Comparing methods with experiment: lattice constant a

Ba7Al13 (P-3m1): calculated: r²SCAN 6.042 Å; GGA-PBEsol 5.955 Å | measured: 6.099 Å (single crystal, X-ray diffraction); 6.06 Å (trigonal, listed as BaAl2, stoichiometry later revised to Ba7Al13); 6.1 Å (293 K, diffraction); 6.1 Å (trigonal, listed as BaAl2, stoichiometry later revised to Ba7Al13)
K2Cd(CN)4 (Fd-3m): calculated: LDA 12.46 Å; PBE0 12.97 Å; r²SCAN 12.86 Å | measured: 12.87 Å (H1_1 (spinel type), diffraction); 12.866 Å (cubic)
FeNiGe (P63/mmc): calculated: GGA-PBE 4.081 Å | measured: 4.016 Å (MnGeNi type, hexagonal)
LiAg2Al (Fm-3m): calculated: GGA-PBEsol 6.238 Å; r²SCAN 6.275 Å | measured: 6.316 Å (diffraction)
hexagonal Mn5Ge3 (P63/mcm): calculated: GGA-PBEsol 7.023 Å | measured: 7.184 Å (hexagonal D8_8 (Mn5Si3 type), 300 K, diffraction); 7.197 Å (D8_8); 7.17 Å (polycrystal)
beta-RbCuC2: calculated: HSE 4.568 Å; r²SCAN 4.503 Å | measured: 4.461 Å (diffraction)
TmNi10Si2 (P4/nmm): calculated: GGA-PBE 8.135 Å | measured: 8.168 Å (diffraction)
SrCuSeF (P4/nmm): calculated: GGA-PBEsol 4.021 Å; HSE 4.074 Å; r²SCAN 4.054 Å | measured: 4.063 Å (diffraction)
NpNi2 (Fd-3m): calculated: GGA-PBEsol 6.922 Å | measured: 7.098 Å (Laves phase, polycrystal)
ScAlCO (R-3m): calculated: HSE 3.265 Å; r²SCAN 3.274 Å | measured: 3.26 Å (293 K, diffraction)
EuAu2Ge2 (I4/mmm): calculated: GGA-PBEsol 4.419 Å | measured: 4.473 Å (single crystal, single-crystal X-ray diffraction)
SrMg3SiN4 (I41/a): calculated: GGA-PBE 11.62 Å; LDA 11.39 Å; GGA-PBEsol 11.51 Å | measured: 11.495 Å (293 K, diffraction)